MoWGe4 [P4/mmm] by DFT (PBE) => formation energy per atom 0.0 eV atom⁻¹
Ga2Li3 [R-3m] by DFT (PBEsol) => formation energy per atom -0.3 eV atom⁻¹
Al4PN3 [R3m] by DFT (PBEsol) => formation energy per atom -1.0 eV atom⁻¹
Al2Ru [Fddd] by optB88-vdW (remark: doubtful: it includes the strain energy of another functional's geometry) => formation energy per atom -0.7 eV atom⁻¹
Ga3PAs2 [I-4m2] by DFT (LDA) (remark: doubtful: it includes the strain energy of another functional's geometry) => formation energy per atom -0.3 eV atom⁻¹
TiHf3N4 [P-6m2] by DFT (r2SCAN) => formation energy per atom -1.8 eV atom⁻¹
γ-TiAl [P4/mmm] by DFT (r2SCAN) => formation energy per atom -0.5 eV atom⁻¹; vs experimental value: formation enthalpy = -72.7 kJ/mol
AlGa2P2Sb [Cm] by DFT (PBEsol) => formation energy per atom -0.3 eV atom⁻¹
ZrNb3N4 [P-6m2] by DFT (LDA) (remark: doubtful: it includes the strain energy of another functional's geometry) => formation energy per atom -1.9 eV atom⁻¹
NbSiC2 [R3m] by PET-OMAD-S (machine-learned potential) => formation energy per atom 0.1 eV atom⁻¹
AlCu2Pt [Fm-3m] by PW91 => formation energy per atom -0.3 eV atom⁻¹
CdHgS2 [P3m1] by RPBE => formation energy per atom -0.6 eV atom⁻¹